First-principles data

With r²SCAN+U, we obtain for NiPr2BaO5 (Immm) a volume of 15.2 A^3/atom. Measurements on it find a volume of 14.85 Å³/atom (diffraction).
With r²SCAN+U, we obtain for MoNb2Ba3O9 (P-3m1) a volume of 13.9 A^3/atom.
With DFT-r2SCAN, we obtain for Mo2Cs3O6F3 (P6_3/mmc) a volume of 19.4 A^3/atom. As measured, Mo2Cs3O6F3 (P63/mmc) has a volume of 19.06 Å³/atom (diffraction).
Calculations on Zr2Bi2O7 (P2_1) with DFT-r2SCAN yield a volume of 14.4 A^3/atom.
Calculations on Y7LuO12 (I2_12_12_1) with DFT-r2SCAN yield a volume of 14.8 A^3/atom.
Calculations on elpasolite CrNaK2F6 with r²SCAN+U yield a volume of 14.0 A^3/atom. Experimentally, it has a volume of 14.17 Å³/atom (293 K, diffraction).
Calculations on NbRhCa2O6 (P2_1/c) with DFT-r2SCAN yield a volume of 11.7 A^3/atom.
With DFT-r2SCAN, we obtain for AlRbF4 (P4/mmm) a volume of 14.0 A^3/atom. Experiment gives it a volume of 14.07 Å³/atom (diffraction).
Calculations on La2InO2 (I4/mmm) with DFT-r2SCAN yield a volume of 23.8 A^3/atom.
With DFT-r2SCAN, we obtain for Zn5Se4S (P3m1) a volume of 22.1 A^3/atom.
Calculations on AgBi4S7 (Cm) with r²SCAN+rVV10 yield a volume of 24.5 A^3/atom.
Calculations on SnHf3Sr4O12 (P-1) with DFT-r2SCAN yield a volume of 13.6 A^3/atom.
Calculations on Al2Se3O9 (P6_3/m) with DFT-r2SCAN yield a volume of 13.2 A^3/atom.
With r²SCAN+rVV10, we obtain for Sb2Se2S (R3m) a volume of 26.2 A^3/atom.
Calculations on Rb2SiS3 (C2/m) with r²SCAN+rVV10 yield a volume of 29.0 A^3/atom. When it is measured, the volume is 29.48 Å³/atom (296 K, diffraction).
With DFT-r2SCAN, we obtain for TaAlBa2O6 (Fm-3m) a volume of 12.7 A^3/atom.
With r²SCAN+U, we obtain for double perovskite MoMnSr2O6 (P2_1/c) a volume of 12.8 A^3/atom. When it is measured, the volume is 12.81 Å³/atom (diffraction).
With DFT-r2SCAN, we obtain for VSr2N3 (C2/c) a volume of 16.1 A^3/atom.
With DFT-r2SCAN, we obtain for AgPt2Sr5 (I4/mcm) a volume of 32.3 A^3/atom.
With r²SCAN+U, we obtain for UKO3 (Pm-3m) a volume of 16.0 A^3/atom.
With DFT-r2SCAN, we obtain for Cu4KS3 (P4/mmm) a volume of 17.3 A^3/atom.
Calculations on NaGe3P3 (Pmc2_1) with DFT-r2SCAN yield a volume of 22.8 A^3/atom. Measurements on it find a volume of 22.51 Å³/atom (93 K, diffraction).
With DFT-r2SCAN, we obtain for TaBiBa2O6 (R-3) a volume of 15.8 A^3/atom.
With DFT-r2SCAN, we obtain for Ba3P2Se4O4 (P-1) a volume of 23.1 A^3/atom.
With DFT-r2SCAN, we obtain for wadeite (ZrK2Si3O9) a volume of 14.2 A^3/atom. When it is measured, the volume is 13.95 Å³/atom (diffraction).
Calculations on Mo2FeKO8 (P-3m1) with r²SCAN+U yield a volume of 16.5 A^3/atom.
Calculations on monoclinic Li2ZrO3 (C2/c) with DFT-r2SCAN yield a volume of 10.1 A^3/atom.
Calculations on monoclinic Cu2SiS3 (Cc) with DFT-r2SCAN yield a volume of 17.4 A^3/atom.
Calculations on TaZnO3F (P-1) with DFT-r2SCAN yield a volume of 12.7 A^3/atom.
Calculations on Sr2Cu3O4Cl2 (I4/mmm) with DFT-r2SCAN yield a volume of 17.2 A^3/atom. In the lab, it shows a volume of 17.07 Å³/atom (diffraction).
Calculations on Mg2Ca2As2O (I4/mmm) with DFT-r2SCAN yield a volume of 19.0 A^3/atom.
With r²SCAN+U, we obtain for CrAgF5 (C2/m) a volume of 14.1 A^3/atom.